Calculated properties

Q: What does HISS give for neutral C_i in Al2RuMo5 (P-4m2) (supercell size: 32 atoms)?
A: The DOS within ~0.4 eV of EF is 0.427 states/eV per atom.

Task: estimate the vdW-DF-C09 result for the (010) surface of MoRuGe4 (P21/m) (3.5 Å film) (remark: doubtful: it includes the strain energy of another functional's geometry).
Answer: γ_surf 1.7 J/m²

Q: What does HISS give for the In3NiPd (10-10) surface (P-3m1) (11.5 Å thick) (remark: doubtful: it includes the strain energy of another functional's geometry)?
A: The γ_surf is 1.3 J/m².

Task: estimate the DD-RSH-CAM result for Pb_Cu in CuKTe (P63/mmc) (1-in-8 replacement) (remark: doubtful).
Answer: calculated largest spacing between adjacent energy levels near the Fermi level 0.961 eV, calculated energy separation between the highest filled and lowest empty states 0.000 eV, total magnetization of the cell 0.000 μ_B and largest local spin magnetic moment μ_spin 0.000 μ_B

Q: What does DFT (r2SCAN) give for the (11-20) surface of VGe2 (P6222) (6.3 Å film)?
A: The γ_surf is 1.3 J/m².

Task: estimate the DFT (PBEsol) result for Zn3CdS2Te2 (P3m1).
Answer: volume per atom 25 Å3/atom

Q: What does DFT (r2SCAN) give for the (110) surface of NbRu5Si4 (P4/mmm) (8.2 Å film)?
A: The calculated band-gap energy is 0.0 eV.

Q: What does DFT (LDA) give for a neutral Sn-on-Au antisite in AuSnSb (F-43m) (24-atom cell, from the pure elements) (remark: doubtful: it includes the strain energy of another functional's geometry)?
A: The ΔEf is 0.6 eV.

Q: What does r²SCAN+D3(BJ) give for chalcopyrite silver aluminum ditelluride?
A: The volume per atom is 30 Å3/atom.
In the lab, AgAlTe2 (I-42d) shows a volume of 29.31 Å³/atom (diffraction).

Task: estimate the TASK result for the Ba2SeTe (110) surface (P4/mmm) (16.9 Å thick).
Answer: electron affinity 1.3 eV

Q: What does SevenNet-l3i5 (machine-learned potential) give for neutral V_Pd (4-fold site) in Al4AgPd3Y2 (P-4m2) (30 atoms per supercell, pure elements as reference)?
A: The ΔEf is 2.2 eV.

Task: estimate the r²SCAN+D3(BJ) result for Sn4VSe10 (C2/m).
Answer: DOS within ~0.4 eV of EF 0.275 states/eV per atom, spin polarization near the Fermi level 49.30 % and largest local spin magnetic moment μ_spin 1.289 μ_B

Task: estimate the HSE06+D3 result for CuBiSeTe (R-3m).
Answer: volume per atom 27 Å3/atom

Task: estimate the TASK result for the scandium monosilicide (001) surface (Pnma) (7.9 Å thick).
Answer: E_vac − EF 3.6 eV

Task: estimate the DFT (LDA) result for Sn2Pb2S3Se (R-3m) (remark: doubtful: the k-points may have missed a band edge, or a crossing of bands).
Answer: calculated minimum direct band gap 0.402 eV

Task: estimate the DFT (r2SCAN) result for neutral V_Al (next to 2 Ag, 4 Al, 1 Co and 3 Ru) in Al5AgCoRu3 (Cm) (supercell size: 30 atoms).
Answer: mean outward relaxation of the nearest neighbours around the defect -0.071 Å and displacement d_max of the most displaced host atom 0.197 Å

Task: estimate the DFT (LDA) result for a neutral Zn vacancy (site 5 of 8) in Zn8S3Te5 (Pm) (32-atom cell).
Answer: calculated largest spacing between adjacent energy levels near the Fermi level 0.575 eV and calculated energy separation between the highest filled and lowest empty states 0.000 eV

Q: What does DFT (PBEsol) give for the ZnCdS2 (110) surface (Pmc21) (10.2 Å thick)?
A: The electron affinity is 4.2 eV.

Task: estimate the hybrid DFT (HSE06) result for the potassium chromium disulfide (11-20) surface (P-3m1) (7.2 Å thick).
Answer: net magnetization 0.8 μB per atom

Task: estimate the BEEF-vdW result for a neutral Hf vacancy in Hf3VC4 (Pm-3m) (32-atom cell, from the pure elements) (remark: doubtful: it includes the strain energy of another functional's geometry).
Answer: ΔEf 7.4 eV

Task: estimate the DFT (r2SCAN) result for the Ga2Co4Ca3 (010) surface (C2/m) (4.1 Å thick).
Answer: DOS within ~0.2 eV of EF 0.576 states/eV per atom, spin polarization near the Fermi level -37.59 % and largest local spin magnetic moment μ_spin 1.795 μ_B

Q: What does BEEF-vdW give for Cd_Sb in InSn2SbTe5 (P21) (1-in-4 replacement) (remark: doubtful: it includes the strain energy of another functional's geometry)?
A: The substitutional energy is 0.2 eV.

Q: What does MS-PBEl give for neptunium monosulfide (Fm-3m)?
A: The DOS within ~0.4 eV of EF is 2.817 states/eV per atom, the spin polarization near the Fermi level is 81.53 % and the largest local spin magnetic moment μ_spin is 3.777 μ_B.
When it is measured, the ordered moment is 0.9 μB (for Np).

Task: estimate the r²SCAN+D4 result for neutral V_Cd (site 4 of 5) in ZnCd5STe5 (P3m1) (supercell size: 36 atoms) (remark: doubtful: the moment doesn't fit the electron count, so bands are partly filled on this k-mesh).
Answer: total magnetization of the cell 0.722 μ_B and largest local spin magnetic moment μ_spin 0.071 μ_B

Task: estimate the DFT (r2SCAN) result for Li3SbNi2O6 (C2/m).
Answer: a-axis lattice constant 5.171 Å, b-axis length 8.954 Å and length of lattice vector c 5.125 Å
As measured, it has a = 5.183, b = 8.968, c = 5.158 Å (powder, X-ray diffraction, on the paper's own axes).

Task: estimate the SevenNet-l3i5 (machine-learned potential) result for the InPdTi (10-10) surface (P-62m) (11.0 Å thick).
Answer: γ_surf 1.1 J/m²

Q: What does DFT (r2SCAN) give for Co4TaZr (F-43m)?
A: The a-axis lattice constant is 6.844 Å.

Task: estimate the HISS result for Li_Bi in monoclinic TaBiBa2O6 (1-in-4 replacement) (remark: doubtful).
Answer: calculated largest spacing between adjacent energy levels near the Fermi level 1.922 eV
Experiment gives TaBiBa2O6 (R-3) a band gap of 3.2 eV (film, 40 nm, optical absorption).

Task: estimate the DFT (r2SCAN) result for ZnPdTi4 (P4/mmm).
Answer: DOS within ~0.4 eV of EF 0.680 states/eV per atom, Hill-averaged shear modulus GH 58.42 GPa, aggregate Young's modulus Y (VRH) 153.1 GPa, single-crystal elastic constant C11 208.6 GPa, single-crystal elastic constant C12 88.39 GPa and single-crystal elastic constant C13 120.0 GPa

Q: What does PET-OMat-S (machine-learned potential) give for the RuMnCrSb (110) surface (F-43m) (6.5 Å thick)?
A: The γ_surf is 1.2 J/m².

Q: What does PBEsol+DMFT give for NiCu2Co2 (C2/m)?
A: The highest long-lived on-site d-electron moment in the paramagnetic (PM) phase is 1.211 μ_B, the maximum instantaneous local moment of a d shell is 1.708 μ_B and the quasiparticle mass enhancement is 3.388.

Task: estimate the DFT (PBEsol) result for Hf4Mg4Sb3As (Amm2).
Answer: formation enthalpy -0.5 eV per atom